DFT results

MgZn2O3 (magnesium zinc oxide) in P3m1, (11-20) surface, 8.2 Å film by PBE+D3(BJ) (remark: doubtful: it includes the strain energy of another functional's geometry) => E_surf 1.3 J/m²
rammelsbergite (NiAs2) in Pnnm by r2SCAN+rVV10 => DOS near E_F (about ±0.2 eV) 0.354 states/eV per atom
w-BN in P63mc by PBE => calculated minimum direct band gap 8.315 eV [lab value: BN (hexagonal layered, P63/mmc): smallest direct gap 6.36 eV (film, 300 K, photocurrent excitation spectroscopy)]
theta-alumina, (001) surface, 5.5 Å film by PBE => IP 6.6 eV
Mg2ZnO3 (magnesium zinc oxide) in P-3m1, substitutional N on the O site (N_O) (next to 3 Mg and 3 Zn), under +3% of biaxial strain in the (0001) plane ({111} on the underlying cubic axes), 1 in 12 by r²SCAN => calculated largest eigenvalue gap in the neighborhood of the Fermi level 2.827 eV, calculated HOMO-LUMO gap 0.000 eV
La3LuO6 (lanthanum lutetium oxide) in Cm, neutral Lu interstitial (Lu_i), 30-atom cell, from the pure elements by WC (remark: doubtful: it includes the strain energy of another functional's geometry) => E_form 4.6 eV
ordered W0.5Mo0.5Te2 in Pmn2_1 by PBE+D3(BJ) => DOS near E_F (about ±0.4 eV) 0.327 states/eV per atom
Mg3H2Cl4, (100) surface slab, about 7 Å thick (on the ordered crystal's own axes) by SCAN => electron affinity χ 2.7 eV
Hf2TiGeO8 in P2 by PBE => mean interatomic distance between titanium and its 6 nearest neighbouring atoms 1.992 Å, mean interatomic distance between germanium and its 6 nearest neighbouring atoms 1.941 Å
ordered Hf0.8Ti0.2C in R-3m, neutral Ti-site vacancy (V_Ti), 40-atom cell, from the pure elements by vdW-DF-C09 (remark: doubtful: it includes the strain energy of another functional's geometry) => E_form 9.5 eV
ordered Sc0.8In0.2N in I4/mmm by HSE03 => calculated minimum direct band gap 1.058 eV
WGeSi in I4mm, (110) surface, 9.2 Å film by PBE => average nearest-neighbor distance ⟨d_NN⟩ 2.561 Å, slab thickness between the outermost nuclei 7.385 Å, minimum distance between any two atoms 2.509 Å
HfFeSe (hafnium iron selenide) in F-43m, (110) surface, 8.1 Å film by PBE (remark: doubtful) => E_vac − E_F 3.6 eV
ordered Sc0.5In0.5N in P4/mmm, (110) surface, 11.4 Å film by PBE => electron affinity χ 3.7 eV
w-boron arsenide by r²SCAN => ε(0) 9
BiTe in P-3m1, neutral Bi vacancy (site 1 of 3), 36-atom cell, Te-rich by SevenNet-l3i5 (machine-learned potential) (remark: doubtful: it includes the strain energy of another functional's geometry) => E_form 0.3 eV
TaNbO5 in Pm, neutral O vacancy (next to 2 Nb and 1 Ta), 28-atom cell by LDA => average displacement of first-nearest-neighbor atoms away from the defect site 0.014 Å, maximum host-atom displacement 0.242 Å
In7Te10 in R32, I substituting for Te (site 2 of 5), 1 in 20 by PBEsol => substitution energy -0.1 eV
TiPtSi (titanium platinum silicide) in Pnma, (010) surface, 5.7 Å film by PBE => E_vac − E_F 4.6 eV
RuNi2Si6 (ruthenium nickel silicide) in Immm, (001) surface, 11.6 Å film by PBEsol => average nearest-neighbor distance ⟨d_NN⟩ 2.348 Å, slab thickness between the outermost nuclei 9.882 Å, minimum distance between any two atoms 2.310 Å
zinc silicon nitride (ZnSiN2) in R3m, neutral N interstitial (N_i), 28-atom cell, from the pure elements by SevenNet-l3i5 (machine-learned potential) => E_form 2.3 eV
rutile vanadium dioxide in P4_2/mnm, (100) surface, 11.3 Å film by PBEsol => E_vac − E_F 5.7 eV [lab value: VO2 (P21/c): work function 4.81 eV]
diamond (carbon), F substitutional (F_C), 1 in 32 by rSCAN (remark: doubtful: it includes the strain energy of another functional's geometry) => substitution energy 7.1 eV
GdVO4 in I41/amd, (110) surface, 5.1 Å film by PBE => average nearest-neighbor distance ⟨d_NN⟩ 1.817 Å, slab thickness between the outermost nuclei 4.560 Å, minimum distance between any two atoms 1.696 Å